formula  space group  system  theory  calculated band-gap energy [eV]  experiment
Ba2ZrGeO6  P4/mmm, tetragonal  with the lattice vectors of Ba2ZrSnO6  r²SCAN  1.58  -
NaInS2  I-42d  -  HSEsol+SOC  3.04  NaInS2 (R-3m): band gap = 2.3 eV
Bi3AsO4F4  P1, triclinic  -  rVV10  3.05  -
Mg2AgAl  P63/mmc, hexagonal  with the lattice vectors of Mg2PdAl  MS-PBEl  0.00  -
Sr4SSe3  Cmmm, orthorhombic  -  B3PW91  3.55  -
rock-salt ScS  Fm-3m  -2.25% uniaxial strain along [001], other dimensions held  SOGGA  0.00  unstrained ScS (Fm-3m): band gap = 0 eV (a metal, no gap)
SrCaAuSb  F-43m, cubic  -  HSE  0.68  -
Ba2GaSbO6  Fm-3m, cubic  -  DD-r2SCANH  3.07  -
TiV2SnS8  P2/m, monoclinic  -  mTASK  0.00  -
HRhSe2  Pmn21, orthorhombic  with the lattice vectors of HRhS2  HSE06+D3(BJ)  0.41  -
Pb2CaSnTe4  P2/m, monoclinic  -  HISS+SOC  0.17  -
Ba2SeTe  R-3m, rhombohedral  -  r2SCANh  2.45  -